{"formula": "tetragonal Ni2YSi2", "sg": "I4/mmm, No. 139", "case": "under uniaxial strain of -1% in the [001] direction", "xc": "PET-OMat-S (machine-learned potential)", "volume [Å³/atom]": 14.9, "measured": "unstrained Ni2YSi2 (I4/mmm): volume 14.97 Å³/atom (diffraction)"}
{"formula": "Rb2PtI6", "sg": "Fm-3m", "case": "+1.5% biaxial strain in the (001) plane", "xc": "PET-MAD-S 1.6+D3(BJ) (machine-learned potential)", "volume [Å³/atom]": 39.1, "measured": "unstrained Rb2PtI6 (Fm-3m): volume 39.20 Å³/atom (diffraction)"}
{"formula": "SnSb2S2Te2", "case": "sheet", "xc": "PET-OMAD-S (machine-learned potential)", "remark": "without LO-TO splitting", "highest zone-center phonon frequency [cm-1]": 236}
{"formula": "SnF4", "sg": "I4/mmm", "case": "-0.8% biaxial strain in the (001) plane", "xc": "rev-vdW-DF2", "volume [Å³/atom]": 13.2, "measured": "unstrained SnF4 (I4/mmm): volume 13.01 Å³/atom (diffraction)"}